DFT results

* 2H-AgCoO2 in P63/mmc: GGA-PBE cell length a 2.891 angstrom, lattice parameter c 12.43 angstrom, volumetric mass density 7.339 g/cm^3, mean nearest-neighbor separation 1.980 angstrom, shortest nearest-neighbor distance 1.922 angstrom
* ordered AlSe0.75S0.25 in Cm: r²SCAN+D3(BJ) cell length a 16.43 angstrom, b-axis lattice constant 3.693 angstrom, lattice parameter c 6.394 angstrom
* Hf3Se4Te2 in P-3m1, As replacing Te, 1/8 substitution: PBE+D3(BJ) cell length a 3.745 angstrom, lattice parameter c 18.79 angstrom, ⟨d⟩ from the doped site to its 3 NNs 2.624 angstrom, relative change in volume per atom -0.865 %
* BaCuZnAs2 in I-4m2: GGA-PBE cell length a 4.167 angstrom, lattice parameter c 12.77 angstrom
* InGaNAs in Pmm2, Si substituting for As, under -2% of biaxial strain in the (100) plane (on the ordered crystal's own axes), 12.5% Si: GGA-PBEsol cell length a 3.551 angstrom, b-axis lattice constant 3.776 angstrom, lattice parameter c 5.344 angstrom, ⟨d⟩ from the doped site to its 4 NNs 2.458 angstrom, relative change in volume per atom -2.033 %
* cubic CoGe, Zn replacing Co, 1/16 substitution: GGA-PBE cell length a 4.666 angstrom, ⟨d⟩ from the doped site to its 13 NNs 2.698 angstrom, relative change in volume per atom 1.782 %
* GaAlN2 in R3m, Zn substituting for Ga, 1 in 7: GGA-PBE cell length a 3.160 angstrom, lattice parameter c 15.59 angstrom, ⟨d⟩ from the doped site to its 4 NNs 2.024 angstrom, relative change in volume per atom 0.339 %
* S phase (MgCuAl2): GGA-PBEsol cell length a 3.988 angstrom, b-axis lattice constant 9.234 angstrom, lattice parameter c 7.057 angstrom, volumetric mass density 3.625 g/cm^3, mean nearest-neighbor separation 2.524 angstrom, shortest nearest-neighbor distance 2.489 angstrom [lab value: a = 4.012, b = 9.265, c = 7.124 Å (diffraction, on the paper's own axes)]
* Cd2HgSeTe2 in P3m1, Bi replacing Se, 1/4 substitution: GGA-PBEsol cell length a 4.547 angstrom, lattice parameter c 11.04 angstrom, ⟨d⟩ from the doped site to its 4 NNs 2.826 angstrom, relative change in volume per atom 1.966 %
* ordered NbAs0.5P0.5 in Imm2: GGA-PBE cell length a 3.387 angstrom, b-axis lattice constant 3.432 angstrom, lattice parameter c 11.60 angstrom
* ordered MoS0.75Te1.25, isolated sheet: GGA-PBEsol cell length a 3.293 angstrom, b-axis lattice constant 6.003 angstrom, thickness d from the bottommost to the topmost atom 10.94 angstrom
* K2Pb2PSb in P3m1, Ge substituting for P, 1 in 4: GGA-PBE cell length a 4.474 angstrom, lattice parameter c 12.60 angstrom, ⟨d⟩ from the doped site to its 3 NNs 2.881 angstrom, relative change in volume per atom 0.914 %
* Na4AgCl5 in Immm, Se replacing Cl (site 2 of 3), 1/15 substitution: GGA-PBE cell length a 4.037 angstrom, b-axis lattice constant 5.681 angstrom, lattice parameter c 20.09 angstrom, ⟨d⟩ from the doped site to its 6 NNs 2.881 angstrom, relative change in volume per atom 1.360 %
* Co4Pt3Pd in Cmmm, Ni replacing Pt (next to 8 Co, 2 Pd and 2 Pt), 16.7% Ni doping: GGA-PBEsol cell length a 5.276 angstrom, b-axis lattice constant 14.52 angstrom, lattice parameter c 2.628 angstrom, ⟨d⟩ from the doped site to its 12 NNs 2.564 angstrom, relative change in volume per atom -2.084 %
* Ti2CuAl in Pmmm: r²SCAN cell length a 2.904 angstrom, b-axis lattice constant 3.878 angstrom, lattice parameter c 5.340 angstrom, volumetric mass density 5.143 g/cm^3, mean nearest-neighbor separation 2.642 angstrom, shortest nearest-neighbor distance 2.613 angstrom
* BeCd2HgSe4 in Pmm2, As replacing Se (next to 2 Be and 2 Cd), 1/16 substitution: GGA-PBEsol cell length a 4.075 angstrom, b-axis lattice constant 8.203 angstrom, lattice parameter c 5.973 angstrom, ⟨d⟩ from the doped site to its 4 NNs 2.431 angstrom, relative change in volume per atom -0.409 %
* ordered Ba0.5Ca0.5 in Pm-3m: GGA-PBEsol cell length a 4.627 angstrom, volumetric mass density 2.974 g/cm^3, mean nearest-neighbor separation 4.007 angstrom, shortest nearest-neighbor distance 4.007 angstrom
* ZrTaSi2 in R-3m, Ti substituting for Zr, 1 in 7: r²SCAN cell length a 3.701 angstrom, lattice parameter c 18.19 angstrom, ⟨d⟩ from the doped site to its 6 NNs 2.587 angstrom, relative change in volume per atom -1.203 %
* TiN in P63/mmc: GGA-PBEsol cell length a 2.911 angstrom, lattice parameter c 5.069 angstrom
* GaAlB4N6 in P3m1, Pb replacing Al, 1/4 substitution: GGA-PBE cell length a 2.785 angstrom, lattice parameter c 14.10 angstrom, ⟨d⟩ from the doped site to its 4 NNs 2.096 angstrom, relative change in volume per atom 3.287 %
* CdInAlO4 in Imma: GGA-PBEsol cell length a 6.016 angstrom, b-axis lattice constant 6.358 angstrom, lattice parameter c 8.881 angstrom
* ordered Ga0.8Al0.2P in R3m: GGA-PBEsol cell length a 3.850 angstrom, lattice parameter c 47.13 angstrom
* GaSc3N4 in P4/mmm, Si substituting for N (next to 6 Sc), 6.25% Si: GGA-PBE cell length a 3.242 angstrom, lattice parameter c 8.983 angstrom, ⟨d⟩ from the doped site to its 6 NNs 2.450 angstrom, relative change in volume per atom 6.017 %
* MgGa2O4 in R3m: GGA-PBEsol cell length a 5.898 angstrom, lattice parameter c 14.39 angstrom
* GeSi5C5Sn in P3m1, Sb replacing Si (site 1 of 5), 1/15 substitution: GGA-PBEsol cell length a 3.257 angstrom, lattice parameter c 16.80 angstrom, ⟨d⟩ from the doped site to its 4 NNs 2.178 angstrom, relative change in volume per atom 2.671 %
* ilmenite-type LiNbO3: GGA-PBEsol cell length a 5.190 angstrom, lattice parameter c 14.15 angstrom [lab value: a = 5.212, c = 14.356 Å (diffraction)]
* Ge2N2O in Cmc21: GGA-PBEsol cell length a 9.343 angstrom, b-axis lattice constant 5.784 angstrom, lattice parameter c 5.128 angstrom [lab value: a = 9.312, b = 5.755, c = 5.105 Å (time-of-flight neutron diffraction, on the paper's own axes)]
* NaFe4Sb12 in Im-3, Cu replacing Fe, 1/8 substitution: GGA-PBEsol cell length a 9.086 angstrom, ⟨d⟩ from the doped site to its 6 NNs 2.624 angstrom, relative change in volume per atom 0.400 %
* PdPtCd4Mg2 in Pmm2: GGA-PBE cell length a 3.142 angstrom, b-axis lattice constant 4.692 angstrom, lattice parameter c 10.25 angstrom, volumetric mass density 8.791 g/cm^3, mean nearest-neighbor separation 2.862 angstrom, average nearest-neighbor distance around Mg (CN = 12) 2.985 angstrom
* TaW2 in Fmmm: GGA-PBEsol cell length a 3.185 angstrom, b-axis lattice constant 4.533 angstrom, lattice parameter c 13.50 angstrom, volumetric mass density 18.70 g/cm^3, mean nearest-neighbor separation 2.728 angstrom, shortest nearest-neighbor distance 2.707 angstrom
* TaSi4C5 in P3m1: r²SCAN cell length a 3.125 angstrom, lattice parameter c 13.13 angstrom
* ordered ZnS0.5Se0.5 in P3m1, Cl replacing S, 1-in-9 doping, with +1% equibiaxial strain parallel to (0001): GGA-PBE cell length a 3.985 angstrom, lattice parameter c 6.477 angstrom, ⟨d⟩ from the doped site to its 4 NNs 2.633 angstrom, relative change in volume per atom 0.528 %